Crystal, Symmetry, Case, observed, Theory, Remark, Result
Bi2CTe, Cm, -, -, GGA-PBE, -, density of states within about 0.2 eV of the Fermi energy 0.159 states/eV per atom; Fermi velocity averaged over the Fermi surface 4.397 10⁵ m/s
VNb4C5, R-3m, -, -, r²SCAN, -, density of states within about 0.2 eV of the Fermi energy 0.406 states/eV per atom
Hg2CoHf3Y3, Amm2, -2.4% uniaxial strain along [010], -, GGA-PBEsol, -, density of states within about 0.2 eV of the Fermi energy 1.283 states/eV per atom; total energy per atom referenced to zero strain 2.646 meV/atom; stress along the uniaxial loading direction (positive for tension) -1.462 GPa
Al2Ti5C3 MAX phase, -, -, -, rSCAN, -, density of states within about 0.2 eV of the Fermi energy 0.288 states/eV per atom
Ni6Si2Ge, P-6, at 15 GPa, -, r²SCAN, -, density of states within about 0.2 eV of the Fermi energy 0.342 states/eV per atom
Sr2HfCrO6, P4/mmm, -, -, GGA-PBEsol, -, density of states within about 0.2 eV of the Fermi energy 0.381 states/eV per atom; spin polarisation near the Fermi level 99.98 %; largest atomic spin magnetic moment 1.844 μB
TiLi2TeO6, Pmm2, -, -, GGA-PBE, -, density of states within about 0.2 eV of the Fermi energy 0.067 states/eV per atom
MnTe, P63/mmc, +2% uniaxial strain along [11-20], "MnTe (P63/mmc): ordered moment = 4.62 μB (for Mn, at 2 K, by neutron diffraction, on a single crystal)", LDA, not the ground state, density of states within about 0.2 eV of the Fermi energy 1.258 states/eV per atom; Fermi velocity averaged over the Fermi surface 2.756 10⁵ m/s; spin polarisation near the Fermi level -48.34 %; largest atomic spin magnetic moment 3.189 μB